Calculated properties

At the r2SCAN level, NbN [P-62m] shows a volume of 11.5 Å³ per atom. In experiments on NbN (Fm-3m), the volume is 10.50 Å³/atom (diffraction). According to r²SCAN+rVV10, KNaTh2Mg4P4N2 [P4mm] has a volume of 20.5 Å³ per atom. According to r2SCAN, Fe2PdCu [P4mm] has a volume of 12.7 Å³ per atom. According to r2SCAN, Mg2ReB4F [R-3m, no. 166] has a volume of 9.7 Å³ per atom. According to HSE06, K6O(SO4)2 [Fm-3m, no. 225] has a volume of 18.6 Å³ per atom. At the r2SCAN level, BaRh2B2 [Fddd, no. 70] shows a volume of 16.0 Å³ per atom. Measurements on BaRh2B2 (I4/mmm) find a volume of 17.24 Å³/atom (diffraction). According to r2SCAN, Na3Mg2Nb9Ru2 [P4/mmm, no. 123] has a volume of 20.4 Å³ per atom. At the HSE06+D3 level, Ga2TeSe [R3m, no. 160] shows a volume of 26.1 Å³ per atom. At the r²SCAN+rVV10 level, OsInGa [Fdd2, no. 43] shows a volume of 16.1 Å³ per atom. At the LDA level, TiTaNbC3 [Imm2, no. 44] shows a volume of 10.4 Å³ per atom. At the HSE06 level, Si6P2S9 [C2, no. 5] shows a volume of 21.1 Å³ per atom. At the r²SCAN+U level, Ba2SrLa2Cu2Ti3O15 [Pc, no. 7] shows a volume of 12.3 Å³ per atom. At the r2SCAN level, CsRbSn2P2 [P3m1] shows a volume of 32.7 Å³ per atom. According to HSE06, La2FeAlO6 [R-3, no. 148] has a volume of 11.5 Å³ per atom. According to r2SCAN, Fe4GaAl3 [Pmmm, no. 47] has a volume of 12.8 Å³ per atom. According to r2SCAN, K8Sc9Zr18O18N18 [Cm, no. 8] has a volume of 13.1 Å³ per atom. At the r²SCAN+rVV10 level, Na3Mg4CdOF11 [Pm, no. 6] shows a volume of 11.1 Å³ per atom. At the HSE06 level, KNdCuWO6 [P21/m, no. 11] shows a volume of 13.4 Å³ per atom. According to r2SCAN, InGaN2 [C2, no. 5] has a volume of 13.3 Å³ per atom. According to B3LYP, Pt7GaO15F [R3, no. 146] has a volume of 10.1 Å³ per atom. According to r²SCAN+rVV10, Pb3Zr2TiO12 [P2/c, no. 13] has a volume of 12.4 Å³ per atom. At the r2SCAN level, Heusler Pd2TiSn shows a volume of 16.5 Å³ per atom. According to r2SCAN, BaMg20B32 [P6/mmm] has a volume of 11.7 Å³ per atom. At the r2SCAN level, Ho2MgRu2Si3 [Cmcm, no. 63] shows a volume of 18.1 Å³ per atom.